vdW-DF-C09 run on 2H-Au finished: average volume per atom = 17 Å³ per atom; vs experimental value: volume 17.77 Å³/atom (diffraction)
HSE run on V2PtSi2 [Immm, No. 71] finished: average volume per atom = 14 Å³ per atom
DFT-LDA run on Cs2NaAlF6 [Fm-3m, No. 225] finished: ΔE_f = -3.4 eV per atom
GGA-PBEsol run on ZrS [P4/nmm, No. 129] finished: lattice parameter along the a axis = 3.575 Å, lattice parameter c = 5.417 Å, mass per unit volume = 5.915 g cm⁻³, ⟨d_NN⟩ = 2.594 Å; vs experimental value: a = 3.55, c = 6.31 Å (diffraction)
HSE run on BaMg2Cu2 [I4/mmm, No. 139], using the CaMg2Cu2 cell parameters (remark: without LO-TO splitting) finished: highest-frequency Γ mode without LO–TO splitting = 284 cm⁻¹
G0W0+BSE run on MgSnO3 [P2_1/m, No. 11], using the MgGeO3 cell parameters finished: RI at 589 nm (incl. excitons) = 1.904
GGA-PBEsol run on wolframite-type MgWO4 (remark: without LO-TO splitting) finished: highest-frequency Γ mode without LO–TO splitting = 902 cm⁻¹; vs experimental value: highest zone-centre phonon 916.8 cm⁻¹ (wolframite, single crystal, Raman scattering)
GGA-PBEsol run on SrGaInS4 [P4/nbm] finished: ΔE_f = -1.1 eV per atom